DFT results

Pd5TlTe [P4/mmm] by r²SCAN → V/N 18 Å³ per atom
NaSb3F10 [P63] by r²SCAN → V/N 16 Å³ per atom; vs expt.: volume 16.14 Å³/atom (diffraction)
Sr2CaAl2P4 [C2/m] by r²SCAN → V/N 23 Å³ per atom
V8Ni [I4/mmm] by r²SCAN → V/N 13 Å³ per atom
NaCaPuCl6 [P-31c] by r2SCAN+U → V/N 29 Å³ per atom
NaCa4AgSn2 [R-3m] by r²SCAN → V/N 28 Å³ per atom
Ba3Ga2Ge2 [C2/m] by r²SCAN → V/N 31 Å³ per atom
Rb2CaThSe4 [P2/m] by r2SCAN+rVV10 → V/N 32 Å³ per atom
Li2Y2NpS6 [C2/m] by r²SCAN → V/N 23 Å³ per atom
Rb2CaFeF6 [I4/mmm] by r2SCAN+U → V/N 16 Å³ per atom
BaSn2Cl6 [C2/m] by r2SCAN+rVV10 → V/N 30 Å³ per atom
LiIn(CO3)2 [R-3] by r²SCAN → V/N 10 Å³ per atom